Computed values

Within PBEsol, AuIn₄ [C2/m, No. 12] is found to have a V/N of 24.1 Å³/atom. w-AlN (cell parameters taken from GaN) was studied in HSE06@PBE, where its calculated band-gap energy equals 4.82 eV. Experiment gives unstrained AlN (wurtzite, P63mc) a band gap of 6.2 eV (300 K, direct). WN [P6₃mc, No. 186] was studied in PBEsol, where its DOS within ~0.2 eV of EF equals 0.669 states/eV per atom and its mean carrier speed at the Fermi energy equals 4.005 10⁵ m/s. AgCuSn₂ [P3m1, No. 156] was studied in MACE-MPA-0 (machine-learned potential), where its lowest zone-center optical phonon frequency (negative if imaginary) equals 30.62 cm⁻¹. MnNbBr₆ [P3̄1m, No. 162] was studied in rev-vdW-DF2 (remark: doubtful), where its DOS within ~0.2 eV of EF equals 0.304 states/eV per atom and its spin polarisation in the vicinity of the Fermi level equals -90.30 %. GaAl₂SbAs₂ [I4̄m2, No. 119] (at p = 6 GPa) was studied in HSE06@PBE, where its calculated minimum direct band gap equals 1.936 eV. Hf₃ZrO₈ [I4̄2m, No. 121] (uniaxial strain ∥ [001]: -3%, transverse dimensions constant) was studied in PBEsol, where its electron effective mass equals 0.73 m_0. ReSSe [P6̄m2, No. 187] was studied in rVV10, where its DOS within ~0.2 eV of EF equals 1.059 states/eV per atom, its elastic stiffness constant C11 equals 42.31 GPa, its elastic stiffness constant C12 equals 43.34 GPa, its elastic stiffness constant C13 equals 29.44 GPa, its elastic stiffness constant C33 equals 60.18 GPa and its elastic stiffness constant C44 equals 15.84 GPa. Sc₂Ti₂S₇ [C2/m, No. 12] was studied in HSE06, where its calculated band-gap energy equals 1.44 eV. Within GFN1-xTB (tight binding), CuPt-ordered GaAlAs₂ [R3m, No. 160] (+3.6% equibiaxial strain in (0001)) is found to have a V/N of 24.0 Å³/atom. Hg₄Se₃S [P4̄3m, No. 215] (+2.4% equibiaxial strain in (001)) was studied in PET-MAD-S 1.6+D3(BJ) (machine-learned potential), where its V/N equals 28.6 Å³/atom. Within PBEsol, Al₆P₅As [P3m1, No. 156] ((0001)-plane biaxial strain: +2%, cell clamped out of plane) is found to have a lowest zone-center optical phonon frequency (negative if imaginary) of 56.21 cm⁻¹ and a mean electronic dielectric constant ε∞ of 8.627. Within EAM (force field), TiMoCoPt [F4̄3m, No. 216] (remark: not the ground state; without LO-TO splitting) is found to have a highest-frequency Γ mode without LO–TO splitting of 254 cm⁻¹. Within PBEsol, PbHfS₃ [Pnma, No. 62] (uniaxial strain ∥ [010]: -1.5%, transverse dimensions constant) is found to have a calculated band-gap energy of 1.05 eV. TlSbO₂ [P4mm, No. 99] (-2.25% equibiaxial strain in (001)) was studied in PBE+D3(BJ), where its V/N equals 18.3 Å³/atom. MgCuO₃ [R3̄, No. 148] was studied in SevenNet-0 (machine-learned potential), where its Hill-averaged shear modulus GH equals 47.82 GPa, its isotropic Young's modulus in the Voigt–Reuss–Hill (VRH) scheme equals 128.4 GPa, its elastic stiffness constant C11 equals 213.8 GPa, its elastic stiffness constant C12 equals 121.3 GPa, its elastic stiffness constant C13 equals 92.75 GPa and its elastic stiffness constant C33 equals 192.8 GPa. β-Sn3N4 [P63/m] (-4.5% uniaxial strain along [0001]) was studied in PBE0@PBE, where its calculated minimum direct band gap equals 1.908 eV. In experiments on unstrained Sn3N4 (γ, spinel, Fd-3m), the band gap is 1.55 eV. Within PBEsol, TiCoCuAl [P4mm, No. 99] is found to have a ΘD (elastic) of 471.6 K. Al₂GaAs₃ [I4̄m2, No. 119] (+3% equibiaxial strain in (110)) was studied in PBE, where its lowest zone-center optical phonon frequency (negative if imaginary) equals 79.57 cm⁻¹. Within PBEsol, B1 TaC is found to have a bulk modulus B of 347 GPa. In experiments on it, the bulk modulus is 330 GPa. CuAlCr₄S₈ [F4̄3m, No. 216] (+0.75% equibiaxial strain in (001)) was studied in PBEsol, where its largest local spin magnetic moment μ_spin equals 3.053 μB. As measured, unstrained CuAlCr4S8 (F-43m) has an ordered moment of 2.2 μB (for Cr, 2 K, powder neutron diffraction). Al₅As₃Sb₂ [C2, No. 5] was studied in PBE+D3 (remark: doubtful), where its electron effective mass equals 0.33 m_0. Within PET-OMat-S+D3(BJ) (machine-learned potential), Ga2SeS [P-6m2] is found to have a V/N of 23.0 Å³/atom. In₃GaN₄ [R3m, No. 160] was studied in PBEsol, where its V/N equals 14.5 Å³/atom.